Computed values

Calculations on orthorhombic GeAs₂S₂Te₂ (Imm2) (at 3 GPa) with r²SCAN yield an average volume per atom of 23.6 Å³ per atom.

Calculations on tetragonal IrRhAl₂ (P4/mmm) with WC yield an average volume per atom of 13.4 Å³ per atom.

Calculations on hexagonal Pd₆GeSi₂ (P6̄2m) with MACE-MPA-0 (machine-learned potential) yield an average volume per atom of 14.8 Å³ per atom.

With r²SCAN, we obtain for rock-salt NaBr (Fm-3m) an average volume per atom of 26.1 Å³ per atom. Experiment gives it a volume of 26.64 Å³/atom (diffraction).